Calculated properties

formula, space group, functional, lattice parameter along the a axis [angstrom], lattice parameter b [angstrom], unit cell dimension c [angstrom], calculated density [g cm⁻³], mean nearest-neighbour (NN) spacing [angstrom], smallest interatomic separation [angstrom], measured
MnP-type CrP, Pnma, DFT-PBE, 5.331, 3.063, 5.942, 5.679, 2.304, 2.304, "a = 5.366, b = 3.13, c = 5.94 Å (diffraction, on the paper's own axes), density 5.484 g/cm³ (X-ray)"